Crystal, Space group, Theory, Static dielectric constant, measured
InI₇, P1̄, r2SCAN+rVV10, 14, -
huanzalaite (MgWO₄), -, HSE, 14, "static permittivity = 18 (298 K, eps22 component, 5-500 kHz)"
ZrSe₂, P3̄m1, HSE06+D3, 37, -
AgScSe₂, P2₁2₁2₁, r2SCANh, 20, -
InNbO₃, R3̄, HSE, 21, -
zinc-blende CdS, F4̄3m, r²SCAN, 9, CdS (P63mc): static permittivity = 9.3
CaMg₂Ga₂N₄, Cm, r2SCANh, 16, -
Ga₇BN₈, Cm, r²SCAN, 10, -
calcite-type InBO₃, -, r2SCANh, 9, -
garnet-type Co₃Al₂Si₃O₁₂, -, "r2SCAN+U, with HSE06's ε∞", 17, -
ErVO4, I41/amd, HSE, 12, -
tetragonal CsN₃, -, r2SCANh, 6, -
MgBeSn₂P₄, I4̄, B3LYP, 11, -
CaTa4O11, P6322, r2SCANh, 36, "static permittivity = 52.3 (along c, LCR meter)"
Ca2Ga2O5, Ima2, r²SCAN, 14, -
Y₃Ga₅O₁₂, Ia3̄d, r²SCAN, 12, "static permittivity = 11.56 (ceramic, microwave frequency)"
Cd3BeS4, I-42m, r²SCAN, 9, -
Ba(SCN)Cl, P21/m, r2SCANh, 7, -
ZnMnTi₂O₆, R3, "r2SCAN+U, with HSE06's ε∞", 32, -
YSnF₇, P2₁, r2SCAN0, 6, -
SrTiN₂, P4/nmm, r²SCAN, 25, -
BiScS₃, R3c, r2SCAN+rVV10, 37, -
Pb₃CrO₆, Cmc2₁, r²SCAN, 21, -
zircon-type ScAsO4, I41/amd, r²SCAN, 13, -